DFT results

- Y4TeS2 (space group #166): r2SCAN+rVV10 (remark: the magnetic order is undecided) largest site-resolved magnetic moment 0.04 Bohr magnetons, spontaneous magnetization 0.01 T, abs((N_↑ − N_↓)/(N_↑ + N_↓)) at EF 50 %, energy by which FM order is favored over the best competing order 3 meV per magnetic atom
- MgB2O4 (space group #60): DFT-HSE06 calculated energy band gap 7.06 eV
- SrCuScSe3 (space group #63): DFT-HSE06 calculated smallest direct band-gap energy Eg,dir 1.82 eV, calculated SOC-corrected band gap 1.46 eV
- chalcopyrite CdGeP2 (space group I-42d): r2SCANh calculated smallest direct band-gap energy Eg,dir 1.79 eV, density 4.60 g/cm^3, formation energy with respect to competing phases -19 meV atom⁻¹; vs observed: band gap = 1.72 eV (chalcopyrite), density = 4.48 g/cm³ (chalcopyrite)
- Sr7MnSn8F48 (space group Fm-3m): r2SCAN0 density 3.26 g/cm^3, formation energy with respect to competing phases 16 meV atom⁻¹
- alpha-Ti2O3(01-12) slab: DFT-r2SCAN surface energy 1.26 J m⁻²
- TlTaS3 (space group #62): DFT-HSE06 calculated smallest direct band-gap energy Eg,dir 0.95 eV; vs observed: band gap = 0.78 eV (chain structure of edge-sharing double octahedra, powder, optical measurement)
- Ti4Ni2O(100) slab (space group #227): PET-MAD, on structures that it relaxed and DFT didn't (remark: on the TiO side of (100), with the saddle 3.98 eV below the gas) activation energy for dissociative chemisorption of CO(g) (ML potential energies and geometries) 0.00 eV
- 6H-SiC(10-10) slab: DFT-r2SCAN surface energy 3.59 J m⁻²; vs observed: SiC (phase not stated): mean surface energy = 2.8 J/m² (ceramic)
- Bi3SbTe6 (space group #8): r2SCAN+D4 G 17 GPa, tensile modulus 42 GPa
- La2AlGe (space group Amm2), (001) surface: RPBE DFT-RPBE adsorption energy Ead of molecularly adsorbed CO2 -1.77 eV
- SrVO3 (space group #127): r2SCAN+U calculated smallest direct band-gap energy Eg,dir 0.17 eV